Task: estimate the DFT (PBEsol) result for rhombohedral TaNb4As5 (space group R-3m) (pressurized to 6 GPa).
Answer: average volume per atom 17.1 Å3/atom

Q: What does SevenNet-0 (machine-learned potential) give for Hf3CrAl2C2 (space group P3m1)?
A: The average volume per atom is 15.2 Å3/atom.

Q: What does r2SCAN meta-GGA give for monoclinic BaNa2GeSSe3 (space group Cm)?
A: The average volume per atom is 26.9 Å3/atom.

Task: estimate the DFT (PBEsol) result for trigonal LiPdAu3C6N6 (space group P312).
Answer: average volume per atom 15.3 Å3/atom

Q: What does r2SCAN meta-GGA give for weberite-type Gd3NbO7 (space group C2221) (pressurized to 10 GPa)?
A: The average volume per atom is 12.9 Å3/atom.

Task: estimate the EAM (force field) result for tetragonal CoAu4Ni2Cu (space group P4mm).
Answer: average volume per atom 14.1 Å3/atom

Task: estimate the BEEF-vdW result for In2GeO2 (space group I4/mmm) (remark: doubtful: it relaxed to a cell whose proportions differ from the given one's by over 8%).
Answer: average volume per atom 18.3 Å3/atom

Q: What does DFT (PBEsol) give for cubic MgZrRhIn (space group F-43m)?
A: The average volume per atom is 17.6 Å3/atom.

Task: estimate the DFT (PBEsol) result for tetragonal Ti3In (space group I4/mmm).
Answer: average volume per atom 17.4 Å3/atom

Task: estimate the r2SCAN meta-GGA result for monoclinic In2AsP (space group Cm).
Answer: average volume per atom 27.1 Å3/atom

Q: What does r2SCAN meta-GGA give for Co2Al2Cu (space group R3m) (remark: doubtful)?
A: The average volume per atom is 12.3 Å3/atom.

Task: estimate the PET-OMat-S (machine-learned potential) result for Fe2Te (space group C2/m).
Answer: average volume per atom 16.9 Å3/atom

Q: What does PET-OMAD-S+D3(BJ) (machine-learned potential) give for thiourea phase V (thiocarbamide) (pressurized to 4.5 GPa)?
A: The average volume per atom is 8.1 Å3/atom.
In the lab, CH4N2S (Pnma) at ambient pressure shows a volume of 11.27 Å³/atom (diffraction).

Task: estimate the MACE-MPA-0 (machine-learned potential) result for tetragonal V2Ni3 (space group I4/mmm).
Answer: average volume per atom 11.8 Å3/atom

Q: What does DFT (PBEsol) give for rhombohedral Hf2Zr2TiS10 (space group R3m)?
A: The average volume per atom is 17.8 Å3/atom.

Q: What does r2SCAN meta-GGA give for tetragonal Nb3Sn2 (space group P4/mbm)?
A: The average volume per atom is 19.8 Å3/atom.

Q: What does r2SCAN+rVV10 give for monoclinic C10H10O2S2 (space group C2/c) (-1.5% biaxial strain parallel to (010))?
A: The average volume per atom is 10.0 Å3/atom.
Experimentally, unstrained C10H10O2S2 (C2/c) has a volume of 10.54 Å³/atom (153 K, diffraction).

Task: estimate the r2SCAN+D4+SOC result for monoclinic C12H8AuN5O3 (space group C2) (+1.5% biaxial strain parallel to (001)).
Answer: average volume per atom 11.5 Å3/atom

Task: estimate the BEEF-vdW result for monoclinic La4SnAsTe2 (space group P2/m).
Answer: average volume per atom 34.1 Å3/atom

Task: estimate the r2SCAN meta-GGA result for rhombohedral W2Ti3C5 (space group R-3m).
Answer: average volume per atom 10.3 Å3/atom

Task: estimate the r2SCAN+D3(BJ)-ATM result for monoclinic C8H4N2Se2 (space group P21/c) (pressurized to 1.5 GPa).
Answer: average volume per atom 11.3 Å3/atom

Task: estimate the SCAN+rVV10 result for C13H16Ru (space group P-1) (at 8 GPa).
Answer: average volume per atom 6.5 Å3/atom
Measurements on C13H16Ru (P-1) at ambient pressure find a volume of 8.54 Å³/atom (100 K, diffraction).

Q: What does PET-MAD-S 1.6 (machine-learned potential) give for Mg2HgS2Te (space group Cm)?
A: The average volume per atom is 26.9 Å3/atom.

Q: What does BLYP give for tetragonal BaCo6As2 (space group P4/mmm) (remark: doubtful)?
A: The average volume per atom is 16.9 Å3/atom.